Computed values

PET-OMat-S (machine-learned potential) run on GeSi3O8 [Cmmm, orthorhombic], -2.25% uniaxial strain along [010] finished: energy relative to the unstrained cell = 6.762 meV/atom, uniaxial stress, positive in tension = -11.69 GPa
PBE run on Al2Ru [P-3m1, trigonal] finished: volume = 15.1 Å³ per atom
PBE run on Ti2TaNbCo8 [P3m1, trigonal] finished: volume = 12.5 Å³ per atom
HSE06@PBE run on SnSiO4 [Pmmm, orthorhombic] finished: calculated smallest direct gap = 3.730 eV
revPBE run on orthorhombic tridymite (SiO2) [C2221, orthorhombic], +4.5% uniaxial strain along [010], other dimensions held (remark: doubtful) finished: hole mass (harmonic mean over directions) = 7.912 m_e
PET-OMat-S (machine-learned potential) run on cuprite (Cu2O), +0.75% biaxial strain in the (001) plane (remark: without LO-TO splitting) finished: highest zone-center phonon frequency = 620 cm⁻¹ [experiment: unstrained Cu2O (cuprite, Pn-3m): highest zone-centre phonon 605 cm⁻¹ (single crystal, infrared reflectance with Kramers-Kronig transformation)]
PBE run on SnWO5 [Pmn21] finished: hole mass (harmonic mean over directions) = 2.396 m_e
PBE+D3(BJ) run on PtS2 [P-3m1, trigonal], -1% biaxial strain in the (0001) plane finished: strain normal to the (0001) plane = 1.610 %
PBEsol run on VNbO4 [I-4m2], spins alternating (110) planes finished: density = 4.902 g/cm³, mean distance to the nearest neighbour = 1.971 Å
PBE+D3(BJ) run on PbSnP2 [P3m1, trigonal] finished: mean electron effective mass = 0.33 electron masses
SevenNet-0 (machine-learned potential) run on Pd3PtGe2Si2 [Pm, monoclinic] finished: volume = 15.9 Å³ per atom
SevenNet-l3i5 (machine-learned potential) run on Pb3STe2 [P-3m1] finished: formation energy = -0.45 eV per atom